Computed values

Q: What does PET-OMat-S (machine-learned potential) give for Co$_8$Fe$_2$Nb [C2/m, #12]?
A: The minimum optical phonon frequency ω$_{min}$ at the Γ point (imaginary modes negative) is 120.9 cm^-1.

Task: estimate the PBEsol result for La$_2$NiO$_6$Zn [C2/m, #12].
Answer: effective mass of electrons 1.18 m₀

Q: What does HSE06 give for Ag$_3$RhSr$_4$ [R$\bar{3}$m, #166]?
A: The density of electronic states g(E) within roughly 0.2 eV on either side of the Fermi level is 0.457 states/eV per atom.

When unstrained BaCuFeLuO5 (P4mm) is measured, the volume is 12.58 Å³/atom (diffraction).
Q: What does MACE-MPA-0 (machine-learned potential) give for BaCuFeLuO$_5$ [P4mm, #99] (+0.75% uniaxial strain along [110]) (remark: not the ground state)?
A: The V/N is 14 Å³/atom.

Task: estimate the MS-PBEl result for vanadium ditelluride (VTe$_2$) [P6$_3$mc, #186] (remark: doubtful: it includes the strain energy of another functional's geometry).
Answer: formation enthalpy -0.4 eV per atom

Q: What does r²SCAN give for AgAlCoTa [F$\bar{4}$3m, #216] (on the lattice of TaRuAgAl)?
A: The mean nearest-neighbour distance is 2.733 angstrom and the mean Co-site bond distance (CN = 8) is 2.733 angstrom.

Q: What does PET-MAD-S 1.6 (machine-learned potential) give for Hg$_2$Mg$_3$SSe$_4$ [R3m, #160]?
A: The compression modulus is 48 GPa.

Q: What does RPA@r²SCAN give for AsHfSbZr [P6$_3$mc, #186]?
A: The energy relative to the ordered P$\bar{6}$m2 structure is -1.116 meV/atom.

Q: What does HSE06 give for Ca$_3$SeTe$_2$ [P$\bar{3}$m1, #164] (on the lattice of Ca3STe2)?
A: The computed electronic band gap is 2.2 eV.

Q: What does PET-MAD-S 1.6 (machine-learned potential) give for pyrite platinum pernitride (-0.5% biaxial strain in the (111) plane)?
A: The strain energy is 0.704 meV/atom and the mean in-plane stress (negative in compression) is -2.438 GPa.

Q: What does PET-OMat-S (machine-learned potential) give for Pt2NiSi3 [R3m]?
A: The compression modulus is 151 GPa.

Task: estimate the r²SCAN-L result for mercuric oxide (HgO) [P6$_3$mc, #186] (remark: doubtful: it includes the strain energy of another functional's geometry).
Answer: relative energy vs. the Pnma polymorph 116.5 meV/atom

Q: What does MVS give for Ca$_3$Hf$_2$S$_7$ [I4/mmm, #139] (on the lattice of Ca3Hf2Se7)?
A: The computed smallest direct gap is 1.733 eV.

Task: estimate the LDA result for MnWCaP₂ [I4̄m2] (+2% uniaxial strain parallel to [100]).
Answer: magnetic moment 0.4 Bohr magnetons per atom

Task: estimate the N12 result for ScSn$_6$Y [P4/mmm, #123].
Answer: V/N 24 Å³/atom

Task: estimate the PBEsol+DMFT result for O$_6$RuTaTi [P4$_2$nm, #102].
Answer: computed electronic band gap 0.7 eV